Hf₆Ga₃Ge₆SiTe₂ (Imm2)
functional: r2SCAN+rVV10
energy of formation: -0.61 eV per atom

Ag7In24GeBAs16Se15 (Cm)
functional: HSEsol
energy of formation: -0.37 eV per atom

Ni₄GeO₆ (P-3m1)
functional: r2SCAN+U
energy of formation: -1.46 eV per atom

cubic Laves phase YRh₂
functional: r²SCAN
energy of formation: -0.78 eV per atom
measured: formation enthalpy -196.2 kJ/mol (powder, direct synthesis calorimetry at 1473 K)

W₂Ru₅BeB₂ (P4/mbm)
functional: r²SCAN
energy of formation: -0.32 eV per atom

LuZn₃AuO₅ (R3m)
functional: r²SCAN
energy of formation: -1.94 eV per atom

cubic perovskite cesium tin fluoride
functional: r²SCAN
energy of formation: -2.58 eV per atom

ordered BeTe₀.₂₅Se₀.₇₅ (Pmn2₁)
functional: HSE06
energy of formation: -0.80 eV per atom

tellurium trioxide (Cmcm)
functional: r2SCAN+rVV10
energy of formation: -1.00 eV per atom
measured: TeO3 (R-3c): formation enthalpy -348 kJ/mol, or -0.902 eV/atom (298 K)

Li₂Al₂VO₅ (C2/m)
functional: r2SCAN+U
energy of formation: -2.84 eV per atom

lanthanum tantalate (Cmc2₁)
functional: r²SCAN
energy of formation: -3.53 eV per atom

TiVRe₁₀N₆ (P3m1)
functional: r²SCAN
energy of formation: -0.43 eV per atom

NaCuO (I4/mmm)
functional: r²SCAN
energy of formation: -1.10 eV per atom

MoGa₂ (Fddd)
functional: r²SCAN
energy of formation: -0.10 eV per atom

Sc₃Hf₆Co₈ (P2/m)
functional: r²SCAN
energy of formation: -0.33 eV per atom

Ba₂FeS₄ (Pnma)
functional: HSE06+D3
energy of formation: -1.61 eV per atom